Calculations on a neutral Cl vacancy (site 1 of 2) in Na5Cl4Br [R-3m] (30-atom cell, from the pure elements) with LDA (remark: doubtful: it includes the strain energy of another functional's geometry) yield a ΔEf of 4.88 eV.
Calculations on an isolated sheet of InTe (indium monotelluride) with PBEsol yield a computed band gap of 1.68 eV.
With LDA, we obtain for an isolated sheet of CuSe (copper(II) selenide) [Pmmn] (3L) a workfunction of 4.98 eV.
With PBEsol, we obtain for Y3Ga2InN6 [Cm] a volume of 12.6 A^3/atom.
Calculations on TiVCo2Si2(100) surface [Pmn21] (3.6 Å thick film) with r2SCAN yield a DOS near EF (about ±0.2 eV) of 0.972 states/eV per atom.
Calculations on InAlN2(11-20) surface [P3m1] (5.0 Å thick film) with HSE06@PBE yield a computed minimum vertical band gap of 1.792 eV. Measurements on Al0.5In0.5N (alloy, wurtzite, P63mc) find an optical gap of 2.56 eV (film, sputtered on sapphire, degenerate n-type 10^20-10^21 cm-3, Burstein-Moss shifted).
Calculations on CoAu(110) surface [P4/mmm] (5.9 Å thick film) with r2SCAN yield a total magnetic moment per atom of 1.04 μB/atom.
With PBEsol, we obtain for ScInAlN3 [P3m1] a hole effective mass mh* harmonically averaged over directions of 0.676 m₀.
With PET-MAD-S 1.6 (machine-learned potential), we obtain for the Zr_{Nb} defect (site 2 of 2) in NbMoN2 [P3m1] (1/8 substitution) a substitution energy of -0.98 eV.
With PBE, we obtain for a (110) slab of SnS2 (tin disulfide) [I-42d] (8.7 Å thick film) a computed minimum vertical band gap of 1.558 eV. Experimentally, bulk SnS2 (CdI2 type (C6), P-3m1) has a smallest direct gap of 2.88 eV (direct transition, optical absorption).
Calculations on a neutral Ba vacancy in Ba2TiSnO6 [Fm-3m] (30-atom cell, from the pure elements) with MACE-MPA-0 (machine-learned potential) yield a ΔEf of 8.00 eV.
Calculations on a (101) slab of Ni2B (dinickel boride) [I4/mcm] (4.8 Å thick film) with SevenNet-0 (machine-learned potential) yield a surface energy σ of 2.02 J m⁻².
Calculations on Ga8AlInAs10 [P-4] with PET-OMat-S (machine-learned potential) yield a ΔHf of -0.33 eV/atom.
With PET-OMat-S (machine-learned potential), we obtain for the neutral Vac_{Ca} defect (4-fold site) in Ca3SnH2 [Cmcm] (supercell size: 24 atoms, reference: pure elements) a ΔEf of 2.76 eV.
Calculations on GaAl2As3 [Immm] with SevenNet-l3i5 (machine-learned potential) yield a G_VRH of 27.14 GPa, a Young's modulus (Voigt–Reuss–Hill average) of 72.84 GPa and a Poisson's ratio (Hill) of 0.342.
Calculations on zinc blende gallium antimonide(110) surface (11.0 Å thick film) with revPBE yield a VBM depth below vacuum of 4.29 eV. In the lab, it shows an ionisation energy of 4.91 eV ((110) face).
Calculations on Fe3Ni2(001) surface [Immm] (20.0 Å thick film) with vdW-DF-cx yield a DOS near EF (about ±0.2 eV) of 0.922 states/eV per atom, a degree of spin polarisation around EF of -53.87 % and a maximum atom-resolved spin moment of 2.621 μB.
Calculations on Co2Ni2SiGe [Pm] with SevenNet-l3i5 (machine-learned potential) yield a G_VRH of 60.22 GPa, a Young's modulus (Voigt–Reuss–Hill average) of 162.5 GPa and a Poisson's ratio (Hill) of 0.349.
Calculations on a (001) slab of FeB (iron monoboride) [Pnma] (4.0 Å thick film) with PBEsol yield a workfunction of 4.87 eV. When FeB (Pnma) is measured, the work function is 3.6 eV.
Calculations on Cu [Fm-3m] with PBEsol yield a DOS near EF (about ±0.4 eV) of 0.286 states/eV per atom.
With PBE, we obtain for a neutral Ti vacancy in TiNbRu2 [Fm-3m] (32-atom cell) a DOS near EF (about ±0.4 eV) of 0.607 states/eV per atom.
Calculations on Si2CGe(11-20) surface [P3m1] (8.6 Å thick film) with PBEsol yield a VBM depth below vacuum of 4.58 eV.
With LDA, we obtain for SnSi2Ge3(11-20) surface [P3m1] (hydrogen-terminated film, 4.1 Å thick) a computed minimum vertical band gap of 2.093 eV.
Calculations on the (110) surface of Ca3BN3 [P4/mmm] (5.0 Å film) with PBEsol yield a surface energy σ of 0.66 J m⁻².